Calculated properties

Task: estimate the DFT (r2SCAN) result for a (001) film of Cu6 Ni1 (about 8 Å thick ({311} on the underlying cubic axes)).
Answer: theoretical E_gap 0.0 eV

Q: What does DFT-PBEsol give for Ga1 In1 P2 (112̄0) (space group P3m1, no. 156) (6.0 Å film)?
A: The theoretical E_gap is 1.0 eV.
In the lab, bulk Ga1 In1 P2 (alloy, F-43m) shows a band gap of 1.9 eV (295 K).

Task: estimate the DFT-PBE result for strontium hydride (111) (space group Fm3̄m, no. 225) (13.5 Å film).
Answer: theoretical E_gap 1.4 eV

Task: estimate the hybrid DFT (HSE06) result for a sheet of Ge1 O3 Se1 Sn1.
Answer: theoretical E_gap 3.2 eV

Task: estimate the GLLB-SC result for the (111) surface of C (space group Fd-3m) (8.2 Å film, hydrogen-capped).
Answer: theoretical E_gap 6.1 eV
Measurements on bulk C (diamond, Fd-3m) find a band gap of 5.48 eV (CVD).

Q: What does DFT-PBE give for MnP-type ruthenium monophosphide (100) (8.2 Å film)?
A: The theoretical E_gap is 0.0 eV.

Q: What does HSE06@PBE give for the (11-20) surface of Na3YCl6 (space group R-3) (3.5 Å film)?
A: The theoretical E_gap is 5.8 eV.

Task: estimate the PBE0@PBE result for Al3 Ga4 In1 N8 (space group R3̄m, no. 166).
Answer: theoretical E_gap 3.0 eV